DFT results

With PBEsol, we obtain for distrontium cuprate (Sr2CuO3) (Immm) (under uniaxial strain of +2% in the [001] direction, other dimensions fixed) (remark: without LO-TO splitting) a highest zone-center phonon frequency of 521 cm-1. Calculations on reidite-type hafnium silicate ((110) in-plane biaxial strain of -2.4%) with HSE06+BSE yield a binding energy of the lowest direct exciton of 0.870 eV, an energy of the lowest bright exciton of 5.958 eV and a refractive index at 589 nm with excitons of 2.052. With PBEsol, we obtain for GaAl2PAs2 (Imm2) a highest zone-centre vibration of the computed cell of 423.5 cm⁻¹. With r²SCAN, we obtain for ZnAl6SiN8 (P-42m) a mean electron effective mass of 0.47 m_e. With PBEsol, we obtain for Cd2SrAs2 (P-3m1) (remark: without LO-TO splitting) a highest zone-center phonon frequency of 168 cm-1. With r2SCAN+rVV10, we obtain for MgPt2Ni (Cmmm) ([010], [100] shear strain component = +2.25%) a density of states within about 0.2 eV of the Fermi level of 0.618 states/eV per atom, a mean Fermi velocity of 4.685 10⁵ m/s, a spin polarisation near the Fermi level of -45.14 %, a largest spin moment on one atom of 0.848 μB, an energy relative to the unstrained cell of 2.528 meV/atom and a shear stress of 2.549 GPa. Calculations on ilmenite-type magnesium metastannate (R-3) with PBEsol yield a formation energy of -2.16 eV/atom. With r²SCAN, we obtain for Ba2CuO2F (R-3m) a lattice constant a of 4.224 Å, a lattice constant c of 25.06 Å, a density of 5.007 g/cm³ and a mean distance to the nearest neighbour of 2.235 Å. Calculations on AgZn2AlSe4 (I-42m) with DD-r2SCANH+SOC yield a calculated smallest direct gap of 2.552 eV. Calculations on CaRu2Al3 (P4/mmm) with HSE06 yield a volume of 16.3 Å³/atom. With HSE06, we obtain for YAgSi (P63mc) (on the lattice of YAgGe) a density of states within about 0.2 eV of the Fermi level of 0.099 states/eV per atom. Calculations on Ba3HfSn2O9 (P-3m1) with r²SCAN (remark: doubtful) yield a hole mass (harmonic mean over directions) of 1.155 m_e. Calculations on HfZr2C2 (C2/m) with r²SCAN yield a volume of 15.4 Å³/atom. With r²SCAN, we obtain for Ag2CdSnS4 (Pm) (under uniaxial strain of +1.5% in the [100] direction) a lowest optical phonon at the zone centre (negative if imaginary) of 24.51 cm⁻¹. With r²SCAN, we obtain for VNbMoP3 (R3) ((0001) in-plane biaxial strain of +1.6%) (remark: without LO-TO splitting) a highest zone-center phonon frequency of 407 cm-1. Calculations on Ag3Al2GaS6 (P31m) with r2SCAN+D3(BJ) (remark: doubtful) yield a mean electron effective mass of 0.43 m_e. Calculations on Sn2MoS3Te3 (P3m1) with HSE06 yield a density of states within about 0.2 eV of the Fermi level of 0.271 states/eV per atom. With PBEsol, we obtain for ScHfP2 (I41/amd) a lowest optical phonon at the zone centre (negative if imaginary) of 91.61 cm⁻¹, a resistivity from phonons at 300 K (in the basal plane) of 16.40 μΩ cm, a resistivity from phonons at 300 K (along c) of 21.17 μΩ cm, an electron-phonon coupling constant λ of 0.390 and an electrons' mean free path at 300 K of 7.711 nm. With r2SCAN-L, we obtain for chalcopyrite CdGeP2 (I-42d) a formation energy of -0.15 eV/atom. Measurements on it find a formation enthalpy of -97.2 kJ/mol. With TASK, we obtain for Cd2PtO4 (Pbam) a hole mass (harmonic mean over directions) of 1.218 m_e. Calculations on Cd2GeSiSb4 (I-4) (at 3 GPa) with HSE06 yield a calculated smallest direct gap of 0.797 eV. Calculations on YPdP (F-43m) with r²SCAN yield a hole mass (harmonic mean over directions) of 0.153 m_e. With HSE06, we obtain for lead sesquioxide (Pb2O3) (P21/c) (under uniaxial strain of +2% in the [100] direction) a calculated smallest direct gap of 2.168 eV. Calculations on VRuIrGa (F-43m) with TM yield a net magnetic moment of 0.25 μB/atom. With HSE06, we obtain for In4GaN5 (I-4) a calculated smallest direct gap of 0.880 eV. In experiments on Ga0.2In0.8N (alloy, P63mc), the band gap is 0.98 eV (film, 10 K, photoluminescence). Calculations on Hf4PtZn (P4/mmm) with PBEsol yield an elastic constant C33 of 149.7 GPa, an elastic constant C44 of 89.76 GPa, a Drude plasma energy (mean over directions) of 3.853 eV, a Drude plasma energy (in the basal plane) of 4.076 eV, a Drude plasma energy (along c) of 3.364 eV and a resistivity times mean free path, ρλ (mean over directions) of 14.26 10⁻¹⁶ Ω m². With PBEsol+D3, we obtain for Mg4HgZnTe6 (P3m1) a hole mass (harmonic mean over directions) of 0.230 m_e. Calculations on Ga2Te5 (I4/m) (+1.2% biaxial strain in the (001) plane) with DD-PBE0 yield a calculated smallest direct gap of 1.535 eV. When Ga2Te5 (I4/m) is measured, the smallest direct gap is 1.36 eV (film, optical absorption corrected for scattering). Calculations on Al2GaP3 (R3) with r²SCAN yield a lowest optical phonon at the zone centre (negative if imaginary) of 99.48 cm⁻¹. With MS-PBEl, we obtain for Sc3Au2Zn (P4/mmm) a volume of 19.3 Å³/atom. Calculations on bismuth selenide (Bi2Se3) (P21/m) with PET-OMAD-S (machine-learned potential) yield a mean lattice thermal conductivity at 300 K of 1.577 W/(m K) and a mean lattice thermal conductivity at 300 K with a single isotope of each element of 1.582 W/(m K). Measurements on Bi2Se3 (R-3m) find a thermal conductivity of 1.34 W/(m K) (300 K). With mTASK, we obtain for Cd6SSe4Te (P3m1) a calculated band gap of 1.50 eV.